Simulation summary

HSE06 gives monoclinic GaIn<sub>3</sub>Y<sub>4</sub>Se<sub>2</sub> (Pm) (+0.8% axial strain in the [010] direction) a cell volume per atom of 25 A^3/atom.

BEEF-vdW predicts that tetragonal BeH<sub>2</sub> (I-42d) (-1.2% axial strain in the [100] direction) has an elastic strain energy of 0.312 meV per atom and a uniaxial tensile stress (negative in compression) of -0.606 GPa.

PET-MAD-S 1.6 (machine-learned potential) gives triclinic InAuNb<sub>3</sub>Hf (P1) a lowest optical phonon frequency at Γ (imaginary shown as negative) of 54.93 cm-1.

r2SCAN gives InSc3N2As2 (P3m1) a formation enthalpy of -0.9 eV atom⁻¹.

SG4 predicts that orthorhombic CdLa (Cmcm) (remark: without LO-TO splitting) has a highest optical phonon frequency at Γ of 143 cm-1.

OFR2 predicts that tetragonal WCrSb<sub>4</sub> (I422) has a magnetization M of 0.4 Bohr magnetons per atom.

WC predicts that cubic SnPtTi<sub>6</sub> (Pm-3) has a density of electronic states g(E) within roughly 0.2 eV on either side of the Fermi level of 1.137 states/eV per atom.

r2SCAN predicts that KAlSeTe (I212121) (+3.6% uniaxial strain along [010]) has a lowest optical phonon frequency at Γ (imaginary shown as negative) of 42.22 cm-1, a mean electronic dielectric constant ε<sub>∞</sub> of 4.680 and a long-wavelength index of refraction (isotropic average) of 2.163.

optB88-vdW predicts that rhombohedral MoSrF<sub>6</sub> (R-3) has a density of electronic states g(E) within roughly 0.2 eV on either side of the Fermi level of 0.965 states/eV per atom, a spin polarization near the Fermi level of 100 % and a largest atomic spin magnetic moment of 1.710 Bohr magnetons.

SOGGA11 gives tetragonal CuAuV<sub>2</sub> (P4mm) (remark: without LO-TO splitting) a highest optical phonon frequency at Γ of 238 cm-1.

PBEsol gives zincblende BeS (F-43m) (pressurized to 4.5 GPa) a mean electronic dielectric constant ε<sub>∞</sub> of 5.465, a long-wavelength index of refraction (isotropic average) of 2.338 and a refractive index difference n<sub>e</sub> − n<sub>o</sub> of 0.000.

PBEsol+DMFT predicts that AuCrS2 (R-3m) (ε_biax = -1% in the (10-10) plane) has a max. long-lived d moment (PM state) of 3.106 Bohr magnetons and a largest instantaneous d-shell magnetic moment of 3.316 Bohr magnetons.

PBEsol predicts that orthorhombic TiHf<sub>2</sub>CN<sub>2</sub> (Imm2) has a lowest optical phonon frequency at Γ (imaginary shown as negative) of 145.8 cm-1, an electron-phonon coupling strength λ of 0.523 and an average distance an electron travels between collisions at room temperature of 6.394 nm.

HSE06 predicts that half-Heusler RhHfSb has a calculated minimum direct band gap of 2.205 eV.

MACE-MPA-0+D3(BJ) (machine-learned potential) predicts that tetragonal LaSbAs<sub>2</sub>O<sub>8</sub> (I-4) (remark: doubtful: the cell and its end members may not have kept one structure) has a mixing energy relative to LaAsO<sub>4</sub> and SbAsO<sub>4</sub> in the I41/a structure of 6.467 meV per atom.

rVV10 predicts that tetragonal AlCoHf<sub>4</sub> (I422) has a cell volume per atom of 19 A^3/atom.

r2SCAN gives cubic Zr<sub>6</sub>ZnMgO<sub>2</sub> (Fm-3m) a formation enthalpy of -1.1 eV atom⁻¹.

r²SCAN-L gives orthorhombic ScGe (Cmcm) a density of electronic states g(E) within roughly 0.2 eV on either side of the Fermi level of 0.506 states/eV per atom and a Fermi-surface average of v<sub>F</sub> of 4.411 10⁵ m/s.

PBEsol gives trigonal RhLiCs<sub>2</sub>Cl<sub>6</sub> (P-3m1) (remark: without LO-TO splitting) a highest optical phonon frequency at Γ of 345 cm-1.

When unstrained MnNi3 (Cu3Au type (L1_2), Pm-3m) is measured, the saturation moment per atom is 1.02 μB. PBEsol gives L12 MnNi3 (Pm-3m) (+1.6% biaxial strain in the (001) plane, other dimensions held) a magnetization M of 1.2 Bohr magnetons per atom.

PBEsol predicts that cubic Ba<sub>3</sub>GeO (Pm-3m) has a cell volume per atom of 30 A^3/atom.

As measured, unstrained Ta2Se (P4/nmm) has a volume of 18.67 Å³/atom (diffraction). rVV10 gives tetragonal Ta<sub>2</sub>Se (P4/nmm) (-2.4% axial strain in the [110] direction) a cell volume per atom of 20 A^3/atom.

PET-MAD-S 1.6 (machine-learned potential) gives orthorhombic Zn<sub>4</sub>HgSe<sub>4</sub>Te (Imm2) a G<sub>Hill</sub> of 24.95 GPa, a polycrystalline Young's modulus (Hill) of 65.03 GPa, a polycrystalline Poisson's ratio ν (Hill average) of 0.303, a speed of sound (longitudinal, polycrystalline) of 3.838 km s⁻¹, an aggregate shear-wave velocity V<sub>S</sub> of 2.040 km s⁻¹ and an elastic-constant Debye temperature T<sub>D</sub> of 231.8 K.

PET-MAD-S 1.6 (machine-learned potential) gives tetragonal HfCaP (P4/nmm) a c<sub>44</sub> of 60.57 GPa, a polycrystalline Poisson's ratio ν (Hill average) of 0.220, a speed of sound (longitudinal, polycrystalline) of 4.906 km s⁻¹, an aggregate shear-wave velocity V<sub>S</sub> of 2.939 km s⁻¹ and an elastic-constant Debye temperature T<sub>D</sub> of 348.8 K.

PBEsol gives orthorhombic AgTiB (Cmcm) a formation enthalpy of -0.6 eV atom⁻¹.

In the lab, BaTiO3 (tetragonal, P4mm) shows a band gap of 3.2 eV. HSE06 gives BaTiO3 (R-3) a calculated E<sub>g</sub> of 5.2 eV.

HSE06 gives chalcopyrite SnZnN<sub>2</sub> (I-42d) (pressurized to 2.5 GPa) a calculated minimum direct band gap of 1.282 eV.

rev-vdW-DF2 predicts that TaSi (P213) has a density of electronic states g(E) within roughly 0.2 eV on either side of the Fermi level of 0.328 states/eV per atom.

PET-OMat-S (machine-learned potential) gives YScSe2 (P4/mmm) a formation enthalpy of -1.7 eV atom⁻¹.

PBEsol predicts that orthorhombic NiNb<sub>5</sub> (Cmmm) ((001) in-plane biaxial strain of -2%) has a density of electronic states g(E) within roughly 0.2 eV on either side of the Fermi level of 0.966 states/eV per atom, an elastic strain energy of 11.41 meV per atom and a half-trace of the in-plane stress tensor (compression negative) of -5.579 GPa.

PET-OMat-S (machine-learned potential) predicts that orthorhombic Ni<sub>3</sub>Mo (Pmmm) has a formation enthalpy of 0.0 eV atom⁻¹.

HSE06 gives monoclinic HgMgCd<sub>4</sub>Se<sub>5</sub>Te (Cm) a cell volume per atom of 30 A^3/atom.